Simulation summary

According to r²SCAN, YPtAu2 (space group I-4m2) has an EFG tensor eigenvalue V_zz for Pt of -0.48 ×10²¹ V/m² and a (V_xx − V_yy)/V_zz at the Pt site of 0.00.
At the r²SCAN level, trigonal Sc3Pt2Zn intermetallic (space group P-3m1) shows an EFG tensor eigenvalue V_zz for Pt of 6.92 ×10²¹ V/m² and a (V_xx − V_yy)/V_zz at the Pt site of 0.00.
At the r2SCAN+U level, monoclinic Y2CoFeO6 (yttrium cobalt iron oxide) (space group C2/m) shows a modulus of elasticity in shear of 70.8 GPa, a modulus of elasticity of 189 GPa, a Poisson's ratio of 0.33, a crystallographic density D_x of 5.97 g/cm3, a modulus of hydrostatic compression of 182 GPa and an A^U of 1.2.
According to r²SCAN, the 197Au Mössbauer resonance in orthorhombic Y3Au2In9 intermetallic (space group Immm) has a QS(Au) of 0.59 mm/s, an EFG tensor eigenvalue V_zz for Au of 4.97 ×10²¹ V/m² and a (V_xx − V_yy)/V_zz at the Au site of 0.86.
According to r2SCAN with HSE06 band edges, a gadolinium substitutional on indium in monoclinic CuInW2O8 (copper indium tungsten oxide) (space group C2/c) (optimal growth conditions for forming the defect) has a defect formation energy with E_F halfway between the VBM and CBM of 0.49 eV.
At the r2SCAN + SOC level, orthorhombic Mn4GeAs3 (space group Pmm2) shows a magnetocrystalline anisotropy constant of 0.014 MJ/m³ and a magnetocrystalline anisotropy (MCA) of 0.0031 meV per magnetic atom.
According to r2SCAN + SOC, monoclinic V2Rh3Pt4 intermetallic (space group C2/m) has a magnetocrystalline anisotropy constant of 1.30 MJ/m³ and a magnetocrystalline anisotropy (MCA) of 0.52 meV per magnetic atom.
According to r2SCAN + SOC, tetragonal MnNiPd2 intermetallic (space group P4/mmm) has a magnetocrystalline anisotropy constant of 0.36 MJ/m³, a magnetocrystalline anisotropy (MCA) of 0.062 meV per magnetic atom, an anisotropy field B_a of 0.80 T, a magnetic hardness parameter κ of 0.60 and a theoretical limit of the magnetic energy product (BH)_max of 254 kJ/m³.
According to r²SCAN, rhombohedral CoK2Te3O12 (space group R-3m) has a mean atoms-in-molecules (AIM) charge on K of 0.91 e, a mean atoms-in-molecules (AIM) charge on Co of 1.76 e, a mean atoms-in-molecules (AIM) charge on Te of 3.46 e and a mean atoms-in-molecules (AIM) charge on O of -1.16 e.
According to r2SCAN + SOC, tetragonal CsNa2MnO4 (cesium sodium manganese oxide) (space group I-42m) has a Mn orbital moment for magnetization along [110] of -0.021 μ_B.
At the r²SCAN level, tetragonal La2Ni3PdAs4 (lanthanum nickel palladium arsenide) (space group P-4m2) shows an energy above the hull (EAH) of 19 meV/atom.
At the r2SCAN+rVV10 with HSE06 band edges level, the tetragonal BaS3 (001)/tetragonal SnO2 (100) heterointerface shows a valence band offset of BaS3 with respect to SnO2 of 1.97 eV and a conduction band offset of BaS3 with respect to SnO2 of 1.57 eV.
At the G0W0 from PBE level, α-V2O5 (space group Pmmn) (on the r2SCAN+rVV10 structure) shows a theoretical E_g^dir of 3.49 eV. In the lab, it shows a smallest direct gap of 2.3 eV (powder, diffuse reflectance).
According to r2SCAN+U+rVV10, NiPdI4 (space group C2/m) has a magnitude of the Ni spin magnetic moment with spin-orbit coupling of 1.51 μ_B.
At the r²SCAN level, Y2RuIrZn (space group Imm2) shows a (V_xx − V_yy)/V_zz at the Ru site of 0.34.
At the G0W0 from r2SCAN, plus r2SCAN's shift by spin-orbit coupling level, kesterite copper zinc germanium sulfide (space group I-4) (structure from r2SCAN relaxation) shows a theoretical band gap E_g of 1.85 eV. Experimentally, it has a band gap of 1.85 eV (kesterite, direct).
According to r2SCAN+rVV10, FeIn2TeSe3 (space group P1) has a Fe root mean square displacement (1D RMSD) at 298 K of 0.125 Å, an In root mean square displacement (1D RMSD) at 298 K of 0.126 Å, a Te root mean square displacement (1D RMSD) at 298 K of 0.120 Å and a Se root mean square displacement (1D RMSD) at 298 K of 0.122 Å.
At the HSE06 + SOC level, hole transport in rhombohedral ZnGeAsP (space group R3m) shows a thermoelectric power at 900 K and a carrier density of 1e+18 cm⁻³ of -56 μV K⁻¹, a thermoelectric power at 900 K and a carrier density of 1e+19 cm⁻³ of -11 μV K⁻¹, a thermoelectric power at 900 K and a carrier density of 1e+20 cm⁻³ of 178 μV K⁻¹ and a thermoelectric power at 900 K and a carrier density of 1e+21 cm⁻³ of 83 μV K⁻¹.
At the r²SCAN level, LaY2Mg2 (space group Cmcm) shows a plasma energy ħω_p of 1.85 eV, an RMS Fermi velocity of 2.05 ×10⁵ m/s, a ρ_0 × λ of 32.6 ×10⁻¹⁶ Ω m², a lowest plasma frequency ω_p of 0.97 eV, a max. plasma freq. of 2.43 eV and a product of bulk resistivity and mean free path (ρ_0λ) along the optimal axis of 19.6 ×10⁻¹⁶ Ω m².
According to r2SCAN+rVV10, the 193Ir Mössbauer resonance in orthorhombic IrCs2OCl5 (space group Cmcm) has a QS(Ir) of 0.24 mm/s, an EFG tensor eigenvalue V_zz for Ir of 1.51 ×10²¹ V/m² and a (V_xx − V_yy)/V_zz at the Ir site of 0.47.
According to r2SCAN+rVV10, monoclinic Zr3VTe8 (zirconium vanadium telluride) (space group C2/m) has an EFG tensor eigenvalue V_zz for V of -5.60 ×10²¹ V/m², a (V_xx − V_yy)/V_zz at the V site of 0.49, a V NQCC (absolute value) of 7.04 MHz and a frequency of the uppermost V NQR line of 1.47 MHz.
According to r2SCAN+rVV10 shifted to the HSE06 gap, monoclinic HgRb2TeS (space group P2_1/m) has a direct contribution to the absorption coefficient at 589 nm of 4.9 per μm.
According to r2SCAN+rVV10, GeS (space group P3m1) has a root mean square atomic displacement (Ge, ∥ c, 298 K) of 0.149 Å, an rms thermal displacement of Ge atoms normal to the c axis at 298 K of 0.123 Å, a root mean square atomic displacement (S, ∥ c, 298 K) of 0.172 Å and an rms thermal displacement of S atoms normal to the c axis at 298 K of 0.106 Å.
At the r2SCAN with HSE06 band edges level, Ho on La's site in SrLaInO4 (space group Pca21) (in the growth that favours it most) shows a formation energy at the VBM for charge state 0 of 0.46 eV.
According to r2SCAN + SOC, V4AuGeN2 (space group P-6m2) has a magnetocrystalline anisotropy constant of -1.19 MJ/m³ and a magnetocrystalline anisotropy (MCA) of -0.18 meV per magnetic atom.
At the HSE06 + SOC level, Ag2ZnIn2S5 (space group Cm) shows a Seebeck coefficient S (undoped, DOS scattering, 600 K) of -1031 μV K⁻¹.
At the r2SCAN+rVV10 level, CdGaSbS (space group R3m) shows a root mean square atomic displacement (Cd, ∥ c, 298 K) of 0.122 Å, an rms thermal displacement of Cd atoms normal to the c axis at 298 K of 0.133 Å, a root mean square atomic displacement (Ga, ∥ c, 298 K) of 0.118 Å, an rms thermal displacement of Ga atoms normal to the c axis at 298 K of 0.113 Å, a root mean square atomic displacement (Sb, ∥ c, 298 K) of 0.108 Å and an rms thermal displacement of Sb atoms normal to the c axis at 298 K of 0.109 Å.
At the r2SCAN with HSE06 band edges level, a fluorine substitutional on selenium in monoclinic ScYO2Se (space group P2_1/m) shows a reorganization energy for hole capture by the q = 0 defect of 0.59 eV, an average vibrational quantum for hole capture by a center of charge 0 of 53 meV, a lower bound on the electron–phonon coupling strength (Huang–Rhys S) for hole capture at defect charge 0 of 11.1, a classical barrier ΔE_b for non-radiative hole capture in the 0 charge state of 1.69 eV, an E_em (radiative h⁺ capture, initial charge 0) of 1.99 eV and an emission linewidth at 300 K for hole capture by the 0 charge state of 0.47 eV.
At the r2SCAN with HSE06 band edges level, Ge vacancy in Al2GeSe (space group I-42d) (remark: further charges may be stable) shows an unpaired-spin count for q = +2 of 0.00, an unpaired-spin count for q = 0 of 0.00, an unpaired-spin count for q = -1 of 1 and an unpaired-spin count for q = -2 of 0.00.
According to r2SCAN shifted to the HSE06 gap, monoclinic K3Tl3OsO8 (potassium thallium osmium oxide) (space group C2/m) has a n at 589 nm of 1.67.
At the r2SCAN with HSE06 band edges level, Dy vacancy in Sr2DyNbO6 (space group P21/c) shows a number of unpaired spins in the 0 charge state (4f electrons not counted) of 1 and a number of unpaired spins in the -1 charge state (4f electrons not counted) of 0.00.
At the r2SCAN + SOC level, Cr3S4-type Ti2FeS4 shows an orbital moment per Fe atom for M ∥ [0.40 0 1] of 0.071 μ_B, an orbital moment per Ti atom for M ∥ [0.40 0 1] of -0.012 μ_B and a Fe orbital magnetic moment (spin quantization axis along b) of 0.053 μ_B.